First-principles data

Formula, Space group, Case, Functional, Result, observed
NiO, #166, "iron on the nickel site (Fe_Ni), 1 in 14", PBEsol, a-axis lattice constant 2.924 Å; unit cell dimension c 7.140 Å; average distance from the dopant site to its 6 nearest neighbors 2.077 Å; ΔV/V (per-atom volumes) 0.748 %, -
BN, -, 2D sheet, PBE, a-axis lattice constant 2.511 Å; thickness excluding van der Waals radii 0.000 Å, -
orthorhombic PtSi, Pnma, -, LDA, a-axis lattice constant 5.570 Å; lattice parameter b 3.599 Å; unit cell dimension c 5.891 Å; D_calc 12.55 g/cm³; average nearest-neighbor distance ⟨dNN⟩ 2.413 Å; shortest interatomic distance 2.413 Å, "a = 5.595, b = 3.603, c = 5.932 Å (diffraction, on the paper's own axes), density = 12.394 g/cm³ (MnP type, X-ray density)"
AlTi, #47, -, PBEsol, a-axis lattice constant 3.034 Å; lattice parameter b 3.780 Å; unit cell dimension c 8.525 Å; D_calc 3.813 g/cm³; average nearest-neighbor distance ⟨dNN⟩ 2.807 Å; shortest interatomic distance 2.804 Å, AlTi (P4/mmm): density = 3.91 g/cm³
ordered Sc0.5Al0.5N, #12, -, PBEsol, a-axis lattice constant 10.03 Å; lattice parameter b 3.022 Å; unit cell dimension c 5.259 Å, -
Co3IrSi4, #146, "nickel on the iridium site (Ni_Ir), 1 in 4", r2SCAN, a-axis lattice constant 6.308 Å; unit cell dimension c 7.759 Å; average distance from the dopant site to its 13 nearest neighbors 2.534 Å; ΔV/V (per-atom volumes) -1.419 %, -
InLi5Tl, #160, "tin on the thallium site (Sn_Tl), 1 in 4", LDA, a-axis lattice constant 4.556 Å; unit cell dimension c 19.76 Å; average distance from the dopant site to its 14 nearest neighbors 2.970 Å; ΔV/V (per-atom volumes) -0.237 %, -
gamma-GaSe, #160, under -1% of biaxial strain in the (0001) plane, PBE+D3(BJ), a-axis lattice constant 3.742 Å; unit cell dimension c 23.95 Å, "unstrained GaSe (hexagonal, c = 23.86 polytype, R3m): a = 3.74, c = 23.86 Å"
Au2GeNa2Pb, #8, -, PBE, a-axis lattice constant 10.87 Å; lattice parameter b 4.629 Å; unit cell dimension c 7.607 Å; D_calc 8.401 g/cm³; average nearest-neighbor distance ⟨dNN⟩ 2.812 Å; angle between the a and c axes of the conventional cell 132.0 deg, -
C2Hf3N, #12, "tantalum on the hafnium site (Ta_Hf) (site 1 of 2), 1 in 15", PBEsol, a-axis lattice constant 5.577 Å; lattice parameter b 9.679 Å; unit cell dimension c 3.227 Å; average distance from the dopant site to its 6 nearest neighbors 2.250 Å; ΔV/V (per-atom volumes) -0.732 %, -
CN5Ti6, #2, "fluorine on the nitrogen site (F_N) (site 1 of 3), 1 in 10", r2SCAN, a-axis lattice constant 3.021 Å; lattice parameter b 5.236 Å; unit cell dimension c 7.987 Å; average distance from the dopant site to its 6 nearest neighbors 2.293 Å; ΔV/V (per-atom volumes) 1.676 %, -
ordered InSe0.75S0.25, #156, "lead on the indium site (Pb_In) (site 4 of 4), under +1% of biaxial strain in the (0001) plane, 6.25% Pb", PBE+D3(BJ), a-axis lattice constant 4.035 Å; unit cell dimension c 16.67 Å; average distance from the dopant site to its 4 nearest neighbors 2.804 Å; ΔV/V (per-atom volumes) 1.015 %, -
AlNZr2 MAX phase, -, -, PBE, a-axis lattice constant 3.252 Å; unit cell dimension c 14.41 Å, -
ordered W0.5Mo0.5STe, #156, -, rev-vdW-DF2, a-axis lattice constant 3.349 Å; unit cell dimension c 13.29 Å, -
MgI2, -, "Zn substituting for Mg in a sheet, 1 in 12", r2SCAN, a-axis lattice constant 4.176 Å; thickness excluding van der Waals radii 3.338 Å; average distance from the dopant site to its 6 nearest neighbors 2.874 Å; per-atom area change ΔA/A0 -0.467 %, -
SSe3TaW, #156, -, r2SCAN+D3(BJ), a-axis lattice constant 3.340 Å; unit cell dimension c 12.81 Å, -